Crystal & Symmetry & Case & Method & Remark & Result & measured \\
\hline
NaLaSe2 & R-3m & - & r2SCAN meta-GGA & - & lattice constant a 4.371 Å; cell parameter along the c axis 20.74 Å; calculated density 4.643 g/cm^3; average nearest-neighbour interatomic distance 3.039 Å; avg. distance from Se to its 6 NNs 3.059 Å & a = 4.35, c = 20.808 Å (powder X-ray diffraction) \\
Ag$_{5}$Cu & Pmmm, #47 & - & DFT (PBEsol) & - & E$_{f}$ 0.1 eV atom⁻¹ & - \\
Ag3InGa2O6 & C2/m & - & HSE06 hybrid DFT & - & ω$_{max}$(Γ) of the simulation cell 657.3 cm-1; E$_{mix}$ (ref. AgInO$_{2}$ and AgGaO$_{2}$, both R-3m) 15.10 meV atom⁻¹ & - \\
InGa$_{4}$PSb$_{4}$ & R3m, #160 & - & DFT (PBEsol) & - & E$_{f}$ -0.1 eV atom⁻¹ & - \\
GeTaSi$_{2}$C$_{3}$Sn & Cm, #8 & - & PET-MAD-S 1.6 (machine-learned potential) & - & volume 15 Å³ per atom & - \\
CaZn$_{2}$AlSi & Imm2, #44 & - & HSEsol & without LO-TO splitting & highest Γ-point phonon frequency 375 cm-1 & - \\
ZrRuZnIn & F-43m, #216 & - & DFT (PBEsol) & - & single-crystal elastic constant C44 60.60 GPa; directionally averaged bare plasma frequency 4.003 eV; product of resistivity and electron mean free path, averaged over directions 11.35 10⁻¹⁶ Ω m²; Poisson's ratio (Voigt–Reuss–Hill average) 0.402 & - \\
RuGe2 & I4/mcm & - & r2SCAN-L & - & volume 16 Å³ per atom & - \\
TaIrAl & I4mm, #107 & - & DFT (PBEsol) & - & bulk modulus 224 GPa & - \\
W$_{3}$SiGe$_{5}$ & C2, #5 & +3.6% shear strain between [001] and [010] & optB88-vdW & - & calculated bandgap 0.0 eV & - \\
YFe$_{2}$SiP & I4mm, #107 & - & HSE06 hybrid DFT & - & calculated bandgap 0.0 eV & - \\
ordered Ba$_{0.5}$Ca$_{0.5}$As$_{6}$ & Pm, #6 & - & DFT (PBEsol) & - & lowest zone-center optical phonon frequency (negative if imaginary) 29.62 cm-1 & - \\
Ti4RuPtSi4 & C2/m & - & PET-MAD-S 1.6 (machine-learned potential) & - & speed of sound (shear waves, polycrystal) 3.537 km/s; Debye temperature Θ$_{D}$ from the average sound velocity 478.1 K & - \\
Ag$_{3}$In$_{2}$I$_{5}$ & C2/m, #12 & - & r2SCAN meta-GGA & - & electron effective mass m* 0.45 m₀ & - \\
BaPdZnIn & R3m, #160 & - & r2SCAN meta-GGA & - & lowest zone-center optical phonon frequency (negative if imaginary) 58.99 cm-1 & - \\
Cd5Mn3Se4Te4 & R3m & - & HSEsol & not the ground state & net magnetic moment μ 0.9 μB per atom & - \\
InAlGa2Sb4 & I-4, #82 & - & DFT (PBEsol) & doubtful: the gap is so narrow that the bands may be inverted & electron effective mass m* 0.02 m₀ & - \\
Mg$_{3}$AlGaSe$_{6}$ & R3m, #160 & +1.5% uniaxial strain along [1-100] & rVV10 & - & volume 25 Å³ per atom & - \\
Mg$_{4}$NbVAs$_{6}$ & Cm, #8 & - & r2SCAN meta-GGA & - & volume 23 Å³ per atom & - \\
Ga5N2PAs2 & Cm & - & HSE06 hybrid DFT & - & calculated bandgap 0.8 eV & - \\
ZrAuAl & P-6m2 & - & r2SCAN+SOC & - & volume 19 Å³ per atom & - \\
AuGaO$_{2}$ & P6$_{3}$/mmc, #194 & - & r2SCAN-L & doubtful: the gap is so narrow that the bands may be crossed or inverted & calculated bandgap 0.1 eV & - \\
LN-type zinc metatitanate & - & -4.5% uniaxial strain along [0001] & DFT (PBEsol) & - & ε$_{s}$ 44 & unstrained ZnTiO3 (R-3): static permittivity 21 (ceramic, at microwave frequency) \\
NbPtCu$_{4}$ & F-43m, #216 & +1.6% biaxial strain in the (110) plane & MACE-MPA-0 (machine-learned potential) & - & lowest zone-center optical phonon frequency (negative if imaginary) 77.96 cm-1 & - \\
CaAuCu$_{4}$ & F-43m, #216 & - & DFT (PBEsol) & - & electrical resistivity at 300 K 12 uOhm cm & - \\
CaAs$_{2}$S$_{4}$ & R-3m, #166 & - & rev-vdW-DF2 & without LO-TO splitting & highest Γ-point phonon frequency 314 cm-1 & - \\
PbSe2 & Pa-3 & - & GFN1-xTB (tight binding) & - & lowest zone-center optical phonon frequency (negative if imaginary) 37.66 cm-1 & - \\
ordered Mg$_{0.5}$Zn$_{0.5}$O & P4/mmm, #123 & -3% uniaxial strain along [110] & r2SCAN meta-GGA & - & average κ$_{L}$ at 300 K 20.16 W/mK; κ$_{L}$ perpendicular to c at 300 K 21.84 W/mK; lattice contribution to the c-axis thermal conductivity at 300 K 16.80 W/mK; isotopically pure lattice thermal conductivity κ$_{pure}$ at 300 K, averaged over x, y and z 20.76 W/mK & - \\
HgZn$_{2}$SeTe$_{2}$ & P2, #3 & - & r2SCAN meta-GGA & - & volume 26 Å³ per atom & - \\
Zr3Te3SSe2 & Cm & - & DFT-LDA & - & density of states within about 0.4 eV of the Fermi energy 0.263 states/eV per atom; E$_{mix}$ (ref. Zr$_{3}$S$_{4}$Se$_{2}$ and Zr$_{3}$Te$_{4}$Se$_{2}$, both Cm) 8.841 meV atom⁻¹ & - \\
Ti$_{2}$LiSn & Cmmm, #65 & - & DFT (PBEsol) & - & density of states within about 0.4 eV of the Fermi energy 1.070 states/eV per atom; ω$_{max}$(Γ) of the simulation cell 414.8 cm-1 & - \\
Sn2WMoSe8 & P3m1 & on the lattice of Sn2WMoS8 & r2SCAN+rVV10 & - & density of states within about 0.4 eV of the Fermi energy 0.238 states/eV per atom & - \\